We ran PET-OMat-S (machine-learned potential) on Mn2PdZn [P4/mmm, no. 123] (remark: not the ground state) and found that its minimum optical phonon frequency ω_min at the Γ point (imaginary modes negative) is 133.3 cm⁻¹. We ran DFT (PBEsol) on Na2PtH4 [I4/mmm, no. 139] and found that its modulus of rigidity (Hill average) is 13.41 GPa, its VRH Young's modulus is 34.25 GPa, its C11 is 52.24 GPa, its C12 is 10.67 GPa and its C13 is 13.69 GPa. We ran DFT (PBE) on Mn5Fe5Si6 [Amm2, no. 38] and found that its heat of formation is -0.37 eV atom⁻¹. When Na3Ag2 [P4/mmm, no. 123] (at 2 GPa) is calculated with MACE-MPA-0 (machine-learned potential), the volume per atom is 22.9 Å³ per atom. We ran PET-OMat-S+D3(BJ) (machine-learned potential) on CaCdBr4 [P2/m] and found that its modulus of rigidity (Hill average) is 8.58 GPa, its VRH Young's modulus is 22.04 GPa and its Voigt-Reuss-Hill Poisson ratio ν_VRH is 0.285. When SrZrC4 [C2/m] is calculated with DFT (PBE), the computed energy band gap is 0.00 eV. When Te2P2O9 [Cc] is calculated with DFT (PBE) (remark: doubtful), the effective mass of electrons is 2.34 m_e. We ran SevenNet-l3i5 (machine-learned potential) on hcp Al [P63/mmc] and found that its volume per atom is 16.5 Å³ per atom. Experiment gives Al (Fm-3m) a volume of 16.41 Å³/atom (diffraction). We ran DFT (r2SCAN) on a 2D slab of vanadium(III) oxide chloride (strained -1% along both in-plane axes) and found that its electron affinity is 5.55 eV. We ran PET-OMat-S+D3(BJ) (machine-learned potential) on Cd2SeTe [R3m] (+2.4% biaxial strain in the (0001) plane) and found that its minimum optical phonon frequency ω_min at the Γ point (imaginary modes negative) is 28.95 cm⁻¹. When FeNi [R-3m] is calculated with revTPSS, the volume per atom is 10.9 Å³ per atom. When FeNi (P4/mmm) is measured, the volume is 11.49 Å³/atom (diffraction). We ran PET-OMat-S (machine-learned potential) on CoCu3 [P4/mmm, no. 123] and found that its heat of formation is 0.09 eV atom⁻¹.